Calculated properties

Formula & Symmetry & Case & experimental value & Theory & Remark & Result \\
\hline
Ni2Au2In3Sn3 & P3m1 & +1.6% biaxial strain in the (10-10) plane & - & SevenNet-l3i5 (machine-learned potential) & - & strain-induced change in total energy 2.588 meV atom⁻¹; average of the two in-plane principal stresses (tension taken as positive) 1.201 GPa \\
TiVO$_{4}$ & Cmmm & - & - & DFT (PBEsol) & - & volume 10.0 Å³ per atom \\
wurtzite MgS & P63mc & -0.8% biaxial strain in the (0001) plane & - & PBE0@PBE & - & calculated minimum direct band gap 5.295 eV \\
Ge$_{3}$Si$_{3}$N$_{8}$ & Cc & - & - & DFT (PBEsol) & - & volume 11.5 Å³ per atom \\
YVCo$_{3}$Si & P6/mmm & - & - & DFT (PBE) & - & total magnetic moment per atom 0.00 Bohr magnetons per atom \\
wurtzite CdSe & P63mc & - & volume 28.05 Å³/atom (diffraction) & PET-MAD-S 1.6+D3(BJ) (machine-learned potential) & - & volume 28.3 Å³ per atom \\
TaMoS2Te2 & P-6m2 & - & - & DFT (PBE) & doubtful: it includes the strain energy of another functional's geometry & formation energy per atom -0.62 eV atom⁻¹ \\
tetragonal rutile tin(IV) oxide & - & relaxed from the Pnnm structure & shear modulus 101.8 GPa (rutile), Young's modulus 233 GPa, C11 261.7 GPa (single crystal), C12 177.2 GPa (cassiterite (rutile structure), 298 K), C13 155.5 GPa (single crystal), C33 449.6 GPa (single crystal) & r2SCAN meta-GGA & - & isotropic shear modulus μ (Hill approximation) 98.18 GPa; polycrystalline Young's modulus (Hill) 254.4 GPa; C11 253.9 GPa; C12 174.7 GPa; C13 151.9 GPa; C33 437.7 GPa \\
Au$_{5}$Bi & R32 & - & - & vdW-DF2 & - & volume 22.4 Å³ per atom \\
HfNb$_{3}$N$_{4}$ & R-3m & under 6 GPa pressure & - & DFT (PBEsol) & - & volumetric change -1.798 % \\
LaYGa$_{2}$O$_{6}$ & P4/mmm & - & - & DFT (PBE) & - & average electron effective mass 0.56 mₑ \\
ditantalum pentoxide (Ta$_{2}$O$_{5}$) & Pmmn & - & Ta2O5 (phase not stated): band gap 4.0 eV (n-type) & DFT (PBEsol) & doubtful & calculated energy band gap 2.12 eV \\